Within HSE, BiAg₂F₅ (Pnma, #62) is found to have a calculated lowest direct bandgap of 2.68 eV and a mass per unit volume of 6.87 g/cm³.
strontium hexafluorogermanate (SrGeF₆) (P4₂/m, #84) was studied in r²SCAN, where its calculated lowest direct bandgap equals 6.95 eV.
Within r2SCANh, Ca₁₅GaBO₄₈Se₁₅ (P1, #1) is found to have a calculated electronic band gap of 4.76 eV.
Within r²SCAN, Rh₄CsGeSiAs (P4/mmm, #123) is found to have a ΔHf of -0.64 eV/atom.
Within r2SCAN+rVV10, AlYSr₄O₆Cl₂ (Pmma, #51) is found to have a mass per unit volume of 4.57 g/cm³ and a cohesion energy of 5.79 eV/atom.
Within HSE06 with spin-orbit coupling where it matters, at 300 K, ZnBeS2 (Cm) is found to have a m*_DOS,h (HSE06) of 0.91 m0.
calcium chloride (CaCl₂) (Pa3̄, #205) was studied in r2SCAN+rVV10, where its ΔHf equals -2.78 eV/atom. Experimentally, CaCl2 (CaCl2 type, Pnnm) has a formation enthalpy of -796 kJ/mol.
Within r²SCAN, NiLa₂CaO₆ (P2₁/c, #14) is found to have a mass per unit volume of 6.16 g/cm³, a decomposition energy (negative if stable) of 18 meV atom⁻¹ and a cohesion energy of 5.96 eV/atom.
The (022̄1) surface of strontium metatantalate (SrTa₂O₆) (R32, #155) was studied in r²SCAN, where its surface energy σ equals 1.04 J/m^2.
Within r²SCAN, the (001) surface of Ti₂YRbO₆ (P4/mmm, #123) is found to have an ionisation energy of 4.38 eV.
PdSnTe (P213) was studied in r²SCAN, where its volume per atom equals 23.6 Å³ per atom.
tantalum triselenide (TaSe₃) (P2₁/m, #11) was studied in r2SCAN+rVV10, where its shear modulus G equals 29 GPa and its Young modulus equals 71 GPa.
Within r2SCAN+U, the (210) surface of tungsten dioxide (WO₂) (P4₂/mnm, #136) is found to have a surface energy σ of 1.77 J/m^2.
Within r²SCAN, Ta₄Hf₂C₅ (C2, #5) is found to have a calculated electronic band gap of 0.00 eV.
lithium metazirconate (Li₂ZrO₃) (Fddd, #70) was studied in PBE0, where its calculated electronic band gap equals 6.72 eV. As measured, Li2ZrO3 (C2/c) has a smallest direct gap of 5.5 eV (powder, UV-vis diffuse reflectance).
Within r²SCAN, the (111) surface of Bi₅La₃O₁₂ (I4̄3m, #217) is found to have a surface energy σ of 0.73 J/m^2.